DFT results

| Crystal | Space group | Case | expt. | Theory | Remark | Calculated VBM–CBM gap [eV] |
|---|---|---|---|---|---|---|
| orthorhombic PtAg<sub>2</sub>Cu | Cmmm | - | - | HISS | - | 0.00 |
| orthorhombic Sr<sub>2</sub>BeAs<sub>2</sub> | Cmc2<sub>1</sub> | on the lattice of Sr2BeP2 | - | HSE06 | - | 0.00 |
| Cu2CdGeTe4 | I-42m | +1.6% uniaxial strain along [001], other dimensions held | - | PBEsol | - | 0.00 |
| cubic MgIn<sub>2</sub>Se<sub>4</sub> | Fd-3m | - | - | HSE06 | - | 1.82 |
| rhombohedral ordered ZrS<sub>0.5</sub>Se<sub>0.5</sub>Te | R3m | - | - | HISS | - | 1.02 |
| monoclinic Cu<sub>2</sub>GeS<sub>3</sub> | - | -0.75% biaxial strain in the (001) plane | unstrained Cu2GeS3 (Cc): band gap = 1.65 eV (powder, 295 K, quantum-efficiency edge) | HISS | - | 2.02 |
| hexagonal RbAgTe | P-6m2 | - | - | HSE06 | - | 1.21 |
| Mn2CoAl | F-43m | +3% shear strain between [110] and [001] | - | WC | - | 0.00 |
| Ca3Cd2Sb4 | C2/m | - | - | HISS | - | 0.00 |
| trigonal Ge<sub>6</sub>SiC | P3m1 | +1.5% biaxial strain in the (0001) plane | - | HISS | - | 0.00 |
| tetragonal AgZn<sub>2</sub>GaTe<sub>4</sub> | I-42m | - | - | HSE06 | - | 1.65 |
| Ti2Sn2Te3SSe4 | P1 | +3.6% shear strain between [010] and [001] | - | PBEsol | doubtful: the gap is so narrow that the bands may be crossed or inverted | 0.10 |
| rhombohedral CaZrN<sub>2</sub> | R-3m | at 1.5 GPa | - | r²SCAN | - | 0.82 |
| CuAgS4O10 | P-1 | - | - | HSE06+D3(BJ) | - | 0.25 |
| hexagonal V<sub>4</sub>N<sub>2</sub>AsSb | P-6m2 | - | - | HSE03 | - | 0.00 |
| tetragonal ZrGeSb | P4/nmm | -1% uniaxial strain along [001] | - | r2SCAN+SOC | - | 0.00 |